Computed values

Task: estimate the r2SCAN meta-GGA result for Na2Tl in #164.
Answer: magnetization M 0.00 Bohr magnetons per atom

Q: What does HSE06+D3 give for NaCdSb in #62?
A: The E_f is -0.41 eV per atom.

Task: estimate the r2SCAN meta-GGA result for LiNbF6 in #148.
Answer: volume per atom 13.3 A^3/atom

Q: What does r2SCAN+rVV10 give for HgZn2Cl6 in C2?
A: The calculated E_g is 3.10 eV.

Q: What does G0W0 with the Bethe-Salpeter equation (from r2SCAN) give for Cs2(NO3)F in #8?
A: The calculated E_g^opt (G0W0+BSE) is 3.42 eV, the G0W0-BSE energy of the first direct exciton is 3.42 eV and the calculated binding energy of the exciton associated with the optical gap is 4.48 eV.

Q: What does r2SCAN meta-GGA give for La2YbY2 in R-3m?
A: The volume per atom is 36.0 A^3/atom.

Q: What does r2SCAN+rVV10 give for Li3BiSe3 in #161?
A: The volume per atom is 22.5 A^3/atom.

Q: What does r2SCAN+rVV10 give for K2NaGaP2 in #72?
A: The volume per atom is 24.9 A^3/atom.
Measurements on it find a volume of 25.56 Å³/atom (diffraction).

Task: estimate the r2SCAN meta-GGA result for CsLaS2 in #166.
Answer: E_f -2.18 eV per atom

Task: estimate the GGA-PBEsol result for TiRh2As in Fm-3m.
Answer: E_f -0.49 eV per atom

Task: estimate the r2SCAN+rVV10 result for NaBeF3 in #14.
Answer: magnetization M 0.00 Bohr magnetons per atom

Q: What does r2SCAN meta-GGA give for ordered Ga0.75Al0.25Se in #156?
A: The calculated Kane energy parameter of the lowest vertical band-to-band transition is 3.09 eV and the calculated absorption onset offset E_onset − E_g is 0.66 eV.

Task: estimate the HSE06 hybrid DFT result for Al2GeI2 in #119.
Answer: calculated smallest direct gap 2.19 eV

Task: estimate the r2SCAN meta-GGA result for NaFeAs in #129.
Answer: volume per atom 18.9 A^3/atom

Q: What does r2SCAN+rVV10 give for NaPaN2 in #166?
A: The volume per atom is 15.3 A^3/atom.

Task: estimate the r2SCAN meta-GGA result for Li2PdZn in #225.
Answer: magnetization M 0.00 Bohr magnetons per atom

Q: What does the Wannier-Mott model (on r2SCAN's masses and permittivity) give for RbBaInAs2 in Cmc21?
A: The effective Bohr radius of the Mott-Wannier exciton is 39.4 Å and the excitonic binding energy E_B from the Mott–Wannier model is 0.021 eV.

Task: estimate the r2SCAN+rVV10 result for CsH in Cmcm.
Answer: volume per atom 28.2 A^3/atom
Experiment gives CsH (Fm-3m) a volume of 32.40 Å³/atom (diffraction).

Task: estimate the r2SCAN meta-GGA result for LiSn in #51.
Answer: ρ_calc 5.07 g/cm^3, decomposition energy ΔE_d (compound minus competing phases) 16 meV per atom, cohesion energy 2.73 eV per atom and N(E_F) 0.26 per eV per atom

Q: What does r2SCAN meta-GGA give for C2H in #166?
A: The r2SCAN electronic dielectric constant is 4.11.

Q: What does HSE06 hybrid DFT give for Mg2ZnO3 in #139?
A: The calculated E_g is 4.30 eV.

Task: estimate the r2SCAN meta-GGA result for pseudowollastonite-type SrGeO3.
Answer: ρ_calc 4.33 g/cm^3, decomposition energy ΔE_d (compound minus competing phases) -35 meV per atom and cohesion energy 5.36 eV per atom
Experimentally, SrGeO3 (triclinic, P-1) has a density of 4.47 g/cm³ (direct density measurement).

Q: What does r2SCAN+rVV10 give for In3ICl2 in #11?
A: The electron effective mass m* is 0.34 mₑ.

Task: estimate the r2SCAN with independent particles and HSE06's gap, where absorption reaches 1 per μm result for Ca4AsCl5 in #164.
Answer: absorption onset (α = 1 μm⁻¹) 3.10 eV